At the PBE level, ordered Ge0.25Si0.75 (Pmma) shows a volume of 21.2 Å³ per atom.
According to PBE, rutile SnO2 (P42/mnm) has a volume of 12.6 Å³ per atom. Experimentally, SnO2 (P42/mnm) has a volume of 11.91 Å³/atom (diffraction).